{"formula": "Cs3AlGe2O7", "sg": "C2/c", "case": "(010) surface, ending in 2 Cs over O, from the bulk band edges", "xc": "r2SCAN", "electron affinity [eV]": 0.18}
{"formula": "ordered LaCuGe0.5Si0.5", "sg": "P-6m2, No. 187", "case": "(0001) surface, top layer CuGe, then La", "xc": "r2SCAN", "work function [eV]": 5.01}
{"formula": "SnO (tin(II) oxide)", "sg": "Cmce, No. 64", "case": "(110) surface, top layer O, then Sn, pattern: 1 of 2 that end so, from the bulk band edges", "xc": "HSE06", "electron affinity [eV]": 3.23, "experiment": "SnO (P4/nmm): electron affinity = 3.8 eV (printed film about 4 nm thick, UPS)"}
{"formula": "Sr7Hf(BO3)6", "sg": "R-3", "case": "self-trapped hole", "xc": "r2SCAN", "trapping energy [eV]": 1.04, "level above valence band [eV]": 2.49, "distortion energy [eV]": 1.45}
{"formula": "ZrHf2C3", "sg": "P-3m1, No. 164", "case": "(10-12) surface, top layer ZrHf2C3, then ZrHf2C3", "xc": "r2SCAN", "surface energy [J/m²]": 1.82}
{"formula": "BaSbO4B", "sg": "Pnma, No. 62", "case": "self-trapped hole", "xc": "r2SCAN", "trapping energy [eV]": 1.02, "level above valence band [eV]": 2.50, "distortion energy [eV]": 1.48, "hopping barrier [eV]": 0.31}
{"formula": "BiF3", "sg": "P-3c1", "case": "(10-11) surface, ending in F over half a plane of F, half a plane of F and Bi, from the bulk band edges", "xc": "r2SCAN", "ionization potential [eV]": 8.55}
{"formula": "MoRu6Al5", "sg": "Immm", "case": "(011) surface, ending in Al over Ru, Al, Ru, Al, Ru and Mo", "xc": "r2SCAN", "work function [eV]": 4.20}
{"formula": "Ni2YSi2", "sg": "I4/mmm, No. 139", "case": "(001) surface, top layer Y, then Si", "xc": "r2SCAN", "work function [eV]": 3.01}
{"formula": "ordered AgIn0.5Ga0.5O2", "sg": "P-3m1, No. 164", "xc": "r2SCAN with HSE06 band edges", "remark": "only lower bounds", "p type limit above valence band [eV]": -0.45, "n type limit below conduction band [eV]": -0.40}
{"formula": "V2SnSrO8", "sg": "C2/c, No. 15", "case": "vanadium vacancy defect, Δμ at the growth limit of lowest defect ΔH_f", "xc": "r2SCAN with HSE06 band edges", "formation energy with Fermi level in mid gap [eV]": 6.42}
{"formula": "BaPbSi2O6", "sg": "Cmcm", "case": "(110) surface, ending in Pb over 2 O, from the bulk band edges", "xc": "HSE06", "ionization potential [eV]": 6.48}
{"formula": "Tb4N2Se3", "sg": "C2/m, No. 12", "case": "neutral selenium vacancy defect, Wyckoff position 2a at (0, 0, 0), Se-rich limit", "xc": "r2SCAN", "unrelaxed formation energy [eV]": 4.82, "change of net moment without 4f moments [μB]": 0.0}
{"formula": "orthorhombic NbCaO3", "case": "(100) surface, top layer 2 O, then Ca", "xc": "r2SCAN", "tensile surface stress averaged over directions [N/m]": 0.8}
{"formula": "Pb2BO3Br", "sg": "P321, No. 150", "case": "substitutional silicon on the boron site", "xc": "r2SCAN with HSE06 band edges", "zero phonon line (hole capture at charge -1) [eV]": 3.00, "relaxation energy (hole capture at charge -1) [eV]": 1.24, "emission peak if radiative (hole capture at charge -1) [eV]": 1.76, "emission width at 300 K (hole capture at charge -1) [eV]": 0.66}
{"formula": "CoNi2Cl6", "sg": "C2/m, No. 12", "xc": "HSE06", "computed layer band gap [eV]": 4.18}
{"formula": "Ba2V2O7 (barium divanadate)", "sg": "P-1, No. 2", "case": "(100) surface, top layer a half-occupied layer of O, then O", "xc": "r2SCAN", "outer atoms move out from slab middle (O) [Å]": -0.08}
{"formula": "ordered Mg0.8Zn0.2O", "sg": "C2/m, No. 12", "case": "self-trapped hole", "xc": "r2SCAN", "trapping energy [eV]": 0.56, "level above valence band [eV]": 1.63, "distortion energy [eV]": 1.07, "hopping barrier [eV]": 0.16}
{"formula": "stannite Cu2CdSnSe4", "sg": "I-42m", "case": "Al on Sn's site", "xc": "HSE06", "transition level above valence band (0/-1) [eV]": 0.04, "transition level below conduction band (0/-1) [eV]": 0.57}
{"formula": "LiAuF4", "sg": "C2/c", "case": "interstitial F", "xc": "HSE06", "transition level above valence band (+1/0) [eV]": 0.82, "transition level below conduction band (+1/0) [eV]": 3.52, "transition level above valence band (0/-1) [eV]": 2.19, "transition level below conduction band (0/-1) [eV]": 2.15}
{"formula": "β-barium tetraborate", "case": "(001) surface, top layer 4 O, then BaB4O3", "xc": "r2SCAN", "filled surface states above valence top [eV]": 0.60, "empty surface states below conduction bottom [eV]": 1.27, "tensile surface stress averaged over directions [N/m]": 2.6}
{"formula": "SrYF5", "sg": "C2/c", "case": "Zr on Y's site", "xc": "r2SCAN with HSE06 band edges", "transition level above valence band (+1/0) [eV]": 7.08, "transition level below conduction band (+1/0) [eV]": 2.40, "transition level above valence band (0/-1) [eV]": 9.07, "transition level below conduction band (0/-1) [eV]": 0.41}
{"formula": "ErLiSe2", "sg": "R-3m, No. 166", "case": "(10-17) surface, top layer a half-occupied layer of Li, then Se, from the bulk band edges", "xc": "r2SCAN", "remark": "4f levels left out", "electron affinity [eV]": 3.21}
{"formula": "Ni3Ca", "sg": "R-3m, No. 166", "case": "(0001) surface, top layer a half-occupied layer of Ni, then Ca", "xc": "r2SCAN", "outer atoms move out from slab middle (Ni) [Å]": -0.26}
{"formula": "SnTl2SeS", "sg": "P21/m, No. 11", "xc": "r2SCAN+rVV10", "energy above hull [meV/atom]": 14, "cohesive energy [eV/atom]": 3.24, "density [g/cm³]": 7.00, "formation energy with spin-orbit coupling [eV/atom]": -0.400}
{"formula": "monoclinic HfO2", "sg": "P21/c", "case": "Mg on Hf's site next to interstitial Li", "xc": "r2SCAN", "remark": "the host may rearrange around Mg_Hf–Li_i(+1)", "metastable transition level above valence band (+1/0) [eV]": 0.20}
{"formula": "orthorhombic BeSiN2", "sg": "Pna21", "case": "N vacancy, site 4a at 0.08 0.62 0.37", "xc": "HSE06", "transition level above valence band (+3/+1) [eV]": 0.96, "transition level below conduction band (+3/+1) [eV]": 5.54, "transition level above valence band (+1/0) [eV]": 4.50, "transition level below conduction band (+1/0) [eV]": 2.00, "transition level above valence band (0/-1) [eV]": 4.89, "transition level below conduction band (0/-1) [eV]": 1.61}
{"formula": "Dion–Jacobson layered perovskite Nb3Sr2CsO10", "case": "(101) surface, top layer a half-occupied layer of O, then O and Sr, from the bulk band edges", "xc": "HSE06", "electron affinity [eV]": 3.78}
{"formula": "CuY3GeS7", "sg": "P63, No. 173", "case": "substitutional nitrogen on the sulfur site, Wyckoff position 2b at (1/3, 2/3, 0.79)", "xc": "DD-RSH-CAM", "remark": "further charges may be stable", "transition level above valence band (0/-1) [eV]": 1.37, "transition level below conduction band (0/-1) [eV]": 1.90}
{"formula": "IrVTi2", "sg": "Ama2, No. 40", "case": "(011) surface, top layer a half-occupied layer of Ti, then Ti2Ir", "xc": "r2SCAN", "work function [eV]": 3.88}
{"formula": "Ti3CO3", "sg": "P21/m, No. 11", "case": "(100) surface, top layer TiO2, then Ti", "xc": "r2SCAN", "surface energy [J/m²]": 1.28}
{"formula": "3R-silver nickel oxide", "xc": "r2SCAN+U", "volume [Å³ per atom]": 11.5, "experiment": "volume = 11.45 Å³/atom (diffraction)"}